{"compound": "CrMn2Pt", "space_group": "Fm-3m", "method": "PBEsol", "remark": "doubtful", "min. optical phonon freq. at Γ (imag. as negative) [cm^-1]": 190.9}
{"compound": "C10H12N2O8S2", "space_group": "P-1", "system": "pressure: 1.5 GPa", "method": "rVV10", "remark": "without LO-TO splitting", "maximum zone-center phonon frequency (no LO-TO splitting) [cm^-1]": 3204}
{"compound": "YMnPdGe2", "space_group": "I-4m2", "method": "r2SCAN", "net spin moment [μB per atom]": 0.80}
{"compound": "NbPt2SSe5", "space_group": "Cm", "method": "r2SCAN+D3(BJ)", "formation energy from the elements [eV per atom]": -0.58}
{"compound": "C4H8N2O2Se", "space_group": "P-1", "system": "at 1.5 GPa", "method": "rVV10", "directional harmonic mean hole mass ⟨1/m_h*⟩⁻¹ [m₀]": 2.834}
{"compound": "CdHg3S4", "space_group": "P-43m", "method": "r2SCAN", "average volume per atom [A^3/atom]": 26.0}
{"compound": "TiTa2Mo", "space_group": "Fm-3m", "method": "EAM (force field)", "Debye temperature from elastic wave velocities [K]": 296.4}
{"compound": "1T-TiTe2", "system": "-1% (11-20) biaxial strain", "observed": "unstrained TiTe2 (P-3m1): band gap 0 eV (metallic, no gap)", "method": "HSE06+D3(BJ)", "theoretical band gap [eV]": 0.00}
{"compound": "TiNi3Ge2", "space_group": "P63/mmc", "method": "PBEsol", "average volume per atom [A^3/atom]": 12.4}
{"compound": "TiCo", "space_group": "Pm-3m", "system": "-1% (110) biaxial strain", "method": "MEAM (force field)", "E(ε) − E(0) [meV atom⁻¹]": 2.990, "average in-plane stress (tensile positive) [GPa]": -3.919}
{"compound": "NaScS2", "space_group": "P63/mmc", "method": "SevenNet-l3i5 (machine-learned potential)", "min. optical phonon freq. at Γ (imag. as negative) [cm^-1]": 43.22}
{"compound": "FePt2", "space_group": "I41/amd", "method": "OFR2", "remark": "not the ground state", "net spin moment [μB per atom]": 0.00}
{"compound": "MnCu2Sn", "space_group": "I4/mmm", "observed": "MnCu2Sn (Fm-3m): saturation moment per atom 1.028 μB (saturation magnetisation)", "method": "OFR2", "remark": "not the ground state", "net spin moment [μB per atom]": 0.00}
{"compound": "HfZr3Se12", "space_group": "Cm", "system": "uniaxial strain ε = +3% along [010]", "method": "rVV10", "conduction-band effective mass [m₀]": 0.31}
{"compound": "Li2RuO3", "space_group": "Immm", "method": "PBEsol+DMFT", "maximum long-time d-shell magnetic moment in the paramagnetic phase [Bohr magnetons]": 1.078, "largest instantaneous d-shell moment m_inst [Bohr magnetons]": 1.829, "m*/m_band": 2.309}
{"compound": "hexagonal WC", "space_group": "P-6m2", "system": "+3% uniaxial strain along [11-20], other dimensions held", "method": "HSE12s", "density of electronic states g(E) within roughly 0.2 eV on either side of the Fermi level [states/eV per atom]": 0.097, "E(ε) − E(0) [meV atom⁻¹]": 22.15, "stress along the uniaxial loading direction (positive for tension) [GPa]": 22.21}
{"compound": "Sc6Zn6SnSi2", "space_group": "C2/m", "method": "SevenNet-l3i5 (machine-learned potential)", "average volume per atom [A^3/atom]": 17.6}
{"compound": "RhCu7", "space_group": "P-6m2", "method": "MACE-MPA-0 (machine-learned potential)", "average volume per atom [A^3/atom]": 13.6}
{"compound": "Pd3FePt4", "space_group": "P4/mmm", "method": "PBEsol", "min. optical phonon freq. at Γ (imag. as negative) [cm^-1]": 45.68}
{"compound": "Nb4B2PtSe", "space_group": "P-6m2", "method": "MACE-MPA-0 (machine-learned potential)", "min. optical phonon freq. at Γ (imag. as negative) [cm^-1]": 53.76}
{"compound": "TiMoIr2Co4", "space_group": "Amm2", "method": "PBEsol", "Debye temperature from elastic wave velocities [K]": 494.6}
{"compound": "Sc6WO12", "space_group": "R-3", "system": "+1.2% (0001) biaxial strain", "method": "PBEsol", "E(ε) − E(0) [meV atom⁻¹]": 2.804, "average in-plane stress (tensile positive) [GPa]": 3.588}
{"compound": "WCu3", "space_group": "Fm-3m", "system": "-3.6% equibiaxial strain in (001), other strain components zero", "method": "PET-OMat-S (machine-learned potential)", "E(ε) − E(0) [meV atom⁻¹]": 45.28, "average in-plane stress (tensile positive) [GPa]": -17.15}
{"compound": "TiO2", "space_group": "Fd-3m", "observed": "TiO2 (anatase, I41/amd): smallest direct gap 3.5 eV", "method": "rev-vdW-DF2", "theoretical lowest direct bandgap [eV]": 3.212}